Within r2SCAN meta-GGA, orthorhombic Au2SiS3 (No. 36) is found to have a r²SCAN energy gap without spin-orbit interaction of 1.36 eV. Within r2SCAN meta-GGA, monoclinic KNa2In3Cl6 (No. 12) is found to have a r²SCAN energy gap without spin-orbit interaction of 2.92 eV. Sr(BrO3)2·H2O (C2/c) was studied in r2SCAN meta-GGA, where its r²SCAN energy gap without spin-orbit interaction equals 4.74 eV. tetragonal Ra(OH)Br·2H2O (No. 129) was studied in r2SCAN meta-GGA, where its r²SCAN energy gap without spin-orbit interaction equals 5.30 eV. monoclinic Pa2N3Cl (No. 12) was studied in r2SCAN meta-GGA, where its r²SCAN energy gap without spin-orbit interaction equals 2.23 eV. monoclinic KLi2(OH)3 (No. 11) was studied in r2SCAN meta-GGA, where its r²SCAN energy gap without spin-orbit interaction equals 5.56 eV. Within r2SCAN meta-GGA, monoclinic LiPbAuS2 (No. 13) is found to have a r²SCAN energy gap without spin-orbit interaction of 0.82 eV. Within r2SCAN meta-GGA, Rb4CaCd3F12 (Im-3m) is found to have a r²SCAN energy gap without spin-orbit interaction of 4.50 eV. Mg2OsH4 (Cmcm) was studied in r2SCAN meta-GGA, where its r²SCAN energy gap without spin-orbit interaction equals 1.80 eV. Within r2SCAN meta-GGA, SrPaNbO6 (P-31c) is found to have a r²SCAN energy gap without spin-orbit interaction of 3.80 eV. rhombohedral GaSi2HS (No. 160) was studied in r2SCAN meta-GGA, where its r²SCAN energy gap without spin-orbit interaction equals 1.40 eV. Within r2SCAN meta-GGA, MgIn2Se4 (I-42m) is found to have a r²SCAN energy gap without spin-orbit interaction of 1.57 eV. Within r2SCAN meta-GGA, triclinic BaPdF5 (No. 2) is found to have a r²SCAN energy gap without spin-orbit interaction of 1.24 eV. Within r2SCAN meta-GGA, triclinic C26H16N4O4 (No. 2) is found to have a r²SCAN energy gap without spin-orbit interaction of 1.72 eV. Within r2SCAN meta-GGA, Rb2KZnBr5 (I4/mcm) is found to have a r²SCAN energy gap without spin-orbit interaction of 4.22 eV. antifluorite Na2S (No. 225) was studied in r2SCAN meta-GGA, where its r²SCAN energy gap without spin-orbit interaction equals 3.09 eV. triclinic NaAu(IO3)4 (No. 1) was studied in r2SCAN meta-GGA, where its r²SCAN energy gap without spin-orbit interaction equals 2.57 eV. When it is measured, the band gap is 2.6 eV. Within r2SCAN meta-GGA, Li3AgSe2 (Ibam) is found to have a r²SCAN energy gap without spin-orbit interaction of 2.70 eV. GeN2Br2 (C2/m) was studied in r2SCAN meta-GGA, where its r²SCAN energy gap without spin-orbit interaction equals 2.67 eV. rhombohedral Zn3In2Te6 (No. 146) was studied in r2SCAN meta-GGA, where its r²SCAN energy gap without spin-orbit interaction equals 1.24 eV. monoclinic K3TiBr7 (No. 8) was studied in r2SCAN meta-GGA, where its r²SCAN energy gap without spin-orbit interaction equals 1.17 eV. monoclinic CaScBO4 (No. 11) was studied in r2SCAN meta-GGA, where its r²SCAN energy gap without spin-orbit interaction equals 4.11 eV. CaLaCuSeS2 (Cmcm) was studied in r2SCAN meta-GGA, where its r²SCAN energy gap without spin-orbit interaction equals 1.58 eV. monoclinic C5H10Cl2O2 (No. 9) was studied in r2SCAN meta-GGA, where its r²SCAN energy gap without spin-orbit interaction equals 5.98 eV. Within r2SCAN meta-GGA, monoclinic BaIn2Si3O10 (No. 11) is found to have a r²SCAN energy gap without spin-orbit interaction of 3.81 eV. Fr2ZrBr6 (Fm-3m) was studied in r2SCAN meta-GGA, where its r²SCAN energy gap without spin-orbit interaction equals 3.15 eV. orthorhombic In2Ga3As3S3 (No. 25) was studied in r2SCAN meta-GGA, where its r²SCAN energy gap without spin-orbit interaction equals 1.29 eV. Within r2SCAN meta-GGA, orthorhombic Sr2GaSbSe5 (No. 36) is found to have a r²SCAN energy gap without spin-orbit interaction of 0.98 eV. monoclinic C8H10FNO4 (No. 5) was studied in r2SCAN meta-GGA, where its r²SCAN energy gap without spin-orbit interaction equals 4.92 eV. Within r2SCAN meta-GGA, hexagonal KBaAs (No. 194) is found to have a r²SCAN energy gap without spin-orbit interaction of 0.91 eV. monoclinic C12H12O2 (No. 14) was studied in r2SCAN meta-GGA, where its r²SCAN energy gap without spin-orbit interaction equals 2.81 eV. Within r2SCAN meta-GGA, monoclinic LiGeF5 (No. 15) is found to have a r²SCAN energy gap without spin-orbit interaction of 6.55 eV.